DFT results

rhombohedral NaNCO [R3m], +2% (11-20) biaxial strain by r2SCAN => cell volume per atom 14.1 Å³/atom [measured: unstrained NaNCO (R3m): volume 13.93 Å³/atom (diffraction)]
TiW2 [P-3m1] by MACE-MPA-0 (machine-learned potential) => cell volume per atom 16.1 Å³/atom
perovskite MgCNi3, -2.4% (001) biaxial strain by PBEsol => cell volume per atom 10.4 Å³/atom
BaAlGeH [P3m1], +0.8% uniaxial strain along [0001] by PBE => cell volume per atom 21.8 Å³/atom [measured: unstrained BaAlGeH (P3m1): volume 21.32 Å³/atom (300 K, diffraction)]